compound & space group & system & experiment & theory & remark & result \\
\hline
cubic perovskite cesium strontium fluoride & - & - & - & HSE06@PBE & - & calculated bandgap energy 8.28 eV \\
cubic copper monotelluride & #216 & - & CuTe (Pmmn): volume 22.45 Å³/atom (diffraction) & r2SCAN & - & average volume per atom 24.9 Å³ per atom \\
monoclinic InScN$_{2}$ & #12 & +0.8% isotropic strain within the (001) plane & - & PET-MAD-S 1.6 (machine-learned potential) & - & E$_{strain}$ 1.704 meV per atom; mean in-plane stress (negative in compression) 2.827 GPa \\
trigonal Ga$_{2}$SbB$_{3}$As$_{6}$ & #156 & - & - & r2SCAN+rVV10 & - & electronic DOS in a window of about ±0.4 eV centered on the Fermi energy 0.377 states/eV per atom \\
gamma-cobalt orthosilicate & - & -3% isotropic strain within the (001) plane & unstrained Co2SiO4 (Pnma): volume 10.56 Å³/atom (300 K, diffraction) & SevenNet-l3i5 (machine-learned potential) & - & average volume per atom 9.8 Å³ per atom \\
hexagonal Cr$_{3}$WN$_{4}$ & #187 & - & - & PBE & doubtful & theoretical density 9.364 g/cm^3; mean nearest-neighbour (NN) spacing 2.061 Å; lattice constant a 2.771 Å; cell parameter along the c axis 10.55 Å; ⟨d$_{NN}$⟩ (Cr site, 6-fold coordination) 2.060 Å \\
monoclinic TiSe$_{2}$O$_{6}$ & #14 & -1.5% isotropic strain within the (100) plane & - & HSE03 & - & calculated bandgap energy 3.71 eV \\
rhombohedral Sn$_{2}$CuAgNi$_{4}$ & #166 & - & - & revPBE & - & E$_{form}$ -0.03 eV atom⁻¹ \\
trigonal Ga$_{3}$InSe$_{4}$ & #156 & -0.5% isotropic strain within the (0001) plane & - & PBEsol+D3 & - & hole effective mass m$_{h}$* harmonically averaged over directions 0.176 m0; E$_{strain}$ 0.472 meV per atom; mean in-plane stress (negative in compression) -0.546 GPa \\
WNbC2 & R-3m & - & - & rev-vdW-DF2 & - & electronic DOS in a window of about ±0.2 eV centered on the Fermi energy 0.427 states/eV per atom; average electron speed at the Fermi level 6.837 10⁵ m/s \\
ordered Mg$_{0.5}$Cd$_{0.5}$Cl$_{2}$ & P2/m, No. 10 & - & - & PET-OMat-S+D3(BJ) (machine-learned potential) & - & lowest optical phonon frequency at Γ (imaginary shown as negative) 66.03 cm-1 \\
Tl6TeO6 & R-3 & +2.25% uniaxial strain along [1-100], other dimensions held & - & HSE06@PBE & - & calculated smallest direct gap 2.465 eV \\
rhombohedral TaLi$_{2}$AsO$_{6}$ & #146 & -1.2% isotropic strain within the (0001) plane & - & PBE & doubtful & hole effective mass m$_{h}$* harmonically averaged over directions 2.148 m0 \\
rhombohedral ZrSi$_{6}$C$_{7}$ & #160 & - & - & MACE-MPA-0 (machine-learned potential) & without LO-TO splitting & top zone-centre optical mode 853 cm-1 \\
zinc-blende cadmium telluride & - & [001] axis strained uniaxially by -1% & unstrained CdTe (F-43m): highest zone-centre phonon 141 cm⁻¹ (Raman scattering) & Stillinger-Weber (force field) & without LO-TO splitting & top zone-centre optical mode 171 cm-1 \\
trigonal GaIn$_{5}$Se$_{5}$S & #156 & - & - & PBE+D3 & - & calculated smallest direct gap 0.259 eV \\
GaAl2PAs2 & P3m1 & -1.5% uniaxial strain along [0001] & - & PBE & - & avg. transverse strain ε$_{T}$ 0.298 % \\
hexagonal NbTa$_{2}$N$_{3}$ & #189 & -1% isotropic strain within the (0001) plane & - & PBE & - & calculated bandgap energy 0.00 eV \\
hexagonal hafnium nitride & #194 & P = 15 GPa & - & LAK & doubtful & average electron speed at the Fermi level 5.316 10⁵ m/s \\
tetragonal Nb$_{2}$PbBaO$_{6}$ & #123 & P = 10 GPa & - & rev-vdW-DF2 & - & electronic DOS in a window of about ±0.2 eV centered on the Fermi energy 0.278 states/eV per atom \\
cubic cadmium selenide & #225 & - & - & PBEsol & doubtful & electronic DOS in a window of about ±0.2 eV centered on the Fermi energy 0.168 states/eV per atom \\
orthorhombic indium(I) bromide & #63 & - & volume 32.67 Å³/atom (diffraction) & MACE-MPA-0 (machine-learned potential) & - & average volume per atom 34.8 Å³ per atom \\
orthorhombic CoFeMn$_{2}$ & #25 & [001] axis strained uniaxially by -2% & - & PBEsol & doubtful & electronic DOS in a window of about ±0.2 eV centered on the Fermi energy 1.111 states/eV per atom; average electron speed at the Fermi level 2.824 10⁵ m/s; E$_{strain}$ 5.908 meV per atom; uniaxial stress σ (positive in tension) -9.624 GPa \\
Heusler MgNi2In & Fm-3m & +1.5% biaxial strain in the (001) plane & - & AM05 & - & average volume per atom 14.3 Å³ per atom \\
cubic Fe$_{4}$ScLa & #216 & [001] axis strained uniaxially by +3% & - & PBE & - & electronic DOS in a window of about ±0.2 eV centered on the Fermi energy 1.102 states/eV per atom; spin polarization near the Fermi level -25.92 %; largest local spin magnetic moment μ$_{spin}$ 1.959 μB \\
rhombohedral GeSi$_{2}$N$_{4}$ & #160 & [0001] axis strained uniaxially by -1.5% & - & GFN1-xTB (tight binding) & - & E$_{strain}$ 2.718 meV per atom; uniaxial stress σ (positive in tension) -6.175 GPa \\
trigonal Ge$_{5}$Si$_{3}$ & #156 & +3% isotropic strain within the (0001) plane & - & PBE & - & calculated bandgap energy 0.00 eV \\
tetragonal GaInCu$_{2}$Se$_{4}$ & #82 & - & - & PBE & - & average volume per atom 24.1 Å³ per atom \\
trigonal GaCuSSe & #156 & - & GaCuSSe (I-42d): optical gap 1.92 eV (temperature not clearly stated, probably 77 K, absorption) & PBE+D3(BJ) & - & calculated bandgap energy 0.00 eV \\
cubic Co$_{2}$MnGe & #225 & P = 8 GPa & Co2MnGe (Fm-3m) at ambient pressure: ordered moment 3.61 μB (for Mn, spin moment, neutron scattering) & r2SCAN & - & electronic DOS in a window of about ±0.2 eV centered on the Fermi energy 0.284 states/eV per atom; average electron speed at the Fermi level 5.786 10⁵ m/s; spin polarization near the Fermi level 89.49 %; largest local spin magnetic moment μ$_{spin}$ 3.181 μB \\
rhombohedral Co$_{2}$Cu$_{2}$Pt & #160 & - & - & EAM (force field) & without LO-TO splitting & top zone-centre optical mode 282 cm-1 \\
trigonal Ga$_{3}$AlCu$_{4}$O$_{8}$ & #164 & - & - & MACE-MPA-0 (machine-learned potential) & without LO-TO splitting & top zone-centre optical mode 717 cm-1 \\